Simulation summary

SCAN run on AlScSb2 (space group P63mc) (remark: doubtful: it includes the strain energy of another functional's geometry) finished: energy of formation = -0.39 eV per atom
DFT (PBEsol) run on Co2Zn2SnGe (space group Cm), 2 + 2 superlattice finished: energy of formation = -0.10 eV per atom
AM05 run on Cs2CAs2 (space group C2/m) (remark: doubtful: it includes the strain energy of another functional's geometry) finished: energy of formation = 0.03 eV per atom
RPA@PBEsol run on IrMnHf2 (space group Fm-3m) (remark: doubtful: it includes the strain energy of another functional's geometry) finished: energy of formation = -0.66 eV per atom
PET-OMAD-S (machine-learned potential) run on Al2GaInSb2As2 (space group P2), (1,1) superlattice finished: energy of formation = 0.00 eV per atom
RPA@r2SCAN run on WNbS4 (space group R-3m), (1,1) superlattice finished: energy of formation = -0.91 eV per atom
MACE-MPA-0 (machine-learned potential) run on Co2TeSeS2 (space group P21), 2 + 2 superlattice finished: energy of formation = -0.27 eV per atom
PET-OMat-S (machine-learned potential) run on Ni2MnTa (space group I4/mmm) finished: energy of formation = -0.21 eV per atom
DFT (r2SCAN) run on Pt6AgAu (space group P4/mmm), 3 + 3 superlattice finished: energy of formation = 0.03 eV per atom
revTPSS run on B19 PtNb (remark: doubtful: it includes the strain energy of another functional's geometry) finished: energy of formation = -0.65 eV per atom
hybrid DFT (HSE06) run on RhAuCd4 (space group P4/mmm) finished: energy of formation = -0.12 eV per atom
DFT (PBEsol) run on GaAlCo2Cr2 (space group Aem2), (2,2) superlattice finished: energy of formation = -0.15 eV per atom
rSCAN run on PtAu5 (space group P4/mmm) (remark: doubtful: it includes the strain energy of another functional's geometry) finished: energy of formation = 0.01 eV per atom
RPA@r2SCAN run on Ti2Fe2Ir2AlGa (space group P-4m2), 1 + 1 superlattice finished: energy of formation = -0.74 eV per atom
hybrid DFT (HSE06) run on CaSrRb2AsP (space group Pmm2), (1,1) superlattice finished: energy of formation = -0.85 eV per atom
DFT (PBEsol) run on Cu3Au-type SnPt3 finished: energy of formation = -0.40 eV per atom [measured: formation enthalpy = -200 kJ/mol (give or take 0.022, at 298 K, by direct calorimetry)]
DFT (PBEsol) run on IrCoVSi3 (space group R3m), (2,2) superlattice finished: energy of formation = -0.55 eV per atom
rVV10 run on Ni2Co2ZrMg (space group Imm2), (1,1) superlattice finished: energy of formation = -0.31 eV per atom
DFT (r2SCAN) run on Pt6PdCoGe4 (space group Pm) (remark: doubtful: it includes the strain energy of another functional's geometry) finished: energy of formation = -0.29 eV per atom
DFT (PBEsol) run on NbTaLu2O8 (space group P-1), (2,2) superlattice finished: energy of formation = -3.25 eV per atom
PET-OMat-S (machine-learned potential) run on Ca3Sr3SeTeS4 (space group P1), (1,1) superlattice finished: energy of formation = -2.02 eV per atom
DFT (r2SCAN) run on A15 Nb3Al (space group Pm-3n) finished: energy of formation = -0.23 eV per atom [measured: formation enthalpy = -77 kJ/mol (powder, 298 K, Knudsen effusion vapour pressure)]
DFT (r2SCAN) run on ZrHfPb2O6 (space group Amm2), (2,2) superlattice finished: energy of formation = -2.81 eV per atom
DFT (r2SCAN) run on BiYO3 (space group P-3m1), (2,2) superlattice finished: energy of formation = -2.53 eV per atom